Computed values

According to r²SCAN, a (10-10)-oriented surface of hexagonal TaAgS2 (P63/mmc, No. 194) (d_slab = 5.7 Å) has a γ_surf of 1.05 J/m2. At the DSH level, an As_Li^{0} center in tetragonal LiCaAs (P4/nmm, No. 129) (24-atom simulation cell) shows a computed maximum bandgap in the neighbourhood of the Fermi energy of 1.305 eV and a computed energy separation between the highest filled and lowest empty states of 1.305 eV. According to HISS, the (010) surface of MgHg2Te3 (Cc) (13.7 Å film) (remark: doubtful: it includes the strain energy of another functional's geometry) has a γ_surf of 0.26 J/m2. At the PET-OMat-S+D3(BJ) (machine-learned potential) level, orthorhombic CuInTe2 (copper indium ditelluride) (Pmn21, No. 31) shows a volume of 29.8 Å³/atom. Measurements on CuInTe2 (I-42d) find a volume of 29.33 Å³/atom (diffraction). At the HSE level, a (100)-oriented surface of tetragonal TiAlN (I-4m2, No. 119) (d_slab = 6.2 Å) shows a work function Φ of 3.47 eV. According to HSE, a Sb_Al center in tetragonal Pt3Al (P4/mbm, No. 127) (1 in every 8 substituted) has a substitution energy E_sub of 1.90 eV. At the HSE level, an ultrathin sheet of monoclinic CoSeBr (C2/m, No. 12) (4-layer slab) shows an E_vac − E_CBM of 4.38 eV. At the PET-OMat-S (machine-learned potential) level, a (001)-oriented surface of monoclinic K2VBr6 (C2/m, No. 12) (d_slab = 11.8 Å) shows a γ_surf of 0.04 J/m2. According to r2SCAN+SOC, a (001)-oriented surface of tetragonal VMo2 (I4/mmm, No. 139) (d_slab = 4.6 Å) has a magnetic moment of 0.59 μB/atom. According to r²SCAN, the (100) surface of CaYSe2F (P4/nmm) (5.9 Å film) (remark: doubtful: the cell's symmetry or starting geometry may have kept it from a lower structure) has a near-Fermi-level density of states (DOS, window half-width ≈ 0.2 eV) of 0.157 states/eV per atom. At the PBEsol+DMFT level, L12 MnPt3 (Pm-3m) shows a long-time d-shell moment in the paramagnet (maximum over sites) of 3.960 Bohr magnetons and a largest equal-time local magnetic moment of any d shell of 4.067 Bohr magnetons. At the r²SCAN level, a (101)-oriented surface of tetragonal Ca3Ag2Zn (P4/mmm, No. 123) (d_slab = 6.9 Å) shows a γ_surf of 0.84 J/m2. At the GGA-PBEsol level, a Sr_i^{0} center in cubic SrYAl4 (F-43m, No. 216) (relative to the pure elements, supercell of 24 atoms) shows a formation energy E_f of 5.19 eV. At the r²SCAN level, tetragonal TiCu4ZnAl2 (P4/mmm, No. 123) shows a cell parameter a of 4.030 Å and a unit cell dimension c of 6.476 Å. According to GGA-PBEsol, TiZn3 (P63/mmc) has an E_form of -0.21 eV atom⁻¹. According to HISS, tetragonal Cr2CoB2 (P4/mbm, No. 127) has a near-Fermi-level density of states (DOS, window half-width ≈ 0.2 eV) of 0.224 states/eV per atom, a spin polarization near EF of -2.02 % and a maximum spin magnetic moment on a single atom of 2.210 Bohr magnetons. At the TASK level, tetragonal LiMgWPd9 (I4/mmm, No. 139) shows a near-Fermi-level density of states (DOS, window half-width ≈ 0.4 eV) of 0.672 states/eV per atom. According to MS-PBEl, the (110) surface of CoVO4 (Cmcm) (13.5 Å film) (remark: doubtful) has an E_vac − E_CBM of 4.52 eV. According to r2SCAN+rVV10, a Zn_Pt center in tetragonal PtNiAl2 (I-4m2, No. 119) (1 in every 9 substituted) has a near-Fermi-level density of states (DOS, window half-width ≈ 0.4 eV) of 0.219 states/eV per atom. At the HSE level, a Cd_Sc center in orthorhombic UScS3 (Cmcm, No. 63) (1 in every 6 substituted) shows a total spin magnetic moment of the cell of 16.5 Bohr magnetons and a maximum spin magnetic moment on a single atom of 2.402 Bohr magnetons. According to HISS, tetragonal DyCo2Si2 (I4/mmm, No. 139) has a computed E_gap of 0.00 eV. At the r²SCAN level, a Sr_Ba center (site 2 of 2) in monoclinic Ba2SiTe4 (P21/m, No. 11) (1 in every 8 substituted) shows a cell parameter a of 7.599 Å, a lattice parameter b of 7.663 Å, a unit cell dimension c of 9.602 Å, an average nearest-neighbor distance at the 6-coordinate dopant site of 3.503 Å and an atomic volume change ΔΩ/Ω0 of -0.923 %. According to HSE, a (100)-oriented surface of orthorhombic Ni5In (Cmmm, No. 65) (d_slab = 5.5 Å) has a magnetic moment of 0.68 μB/atom. At the HSE level, a (100)-oriented surface of monoclinic SrCa2Cu9 (C2/m, No. 12) (d_slab = 12.6 Å) (remark: doubtful: it includes the strain energy of another functional's geometry) shows a γ_surf of 0.80 J/m2.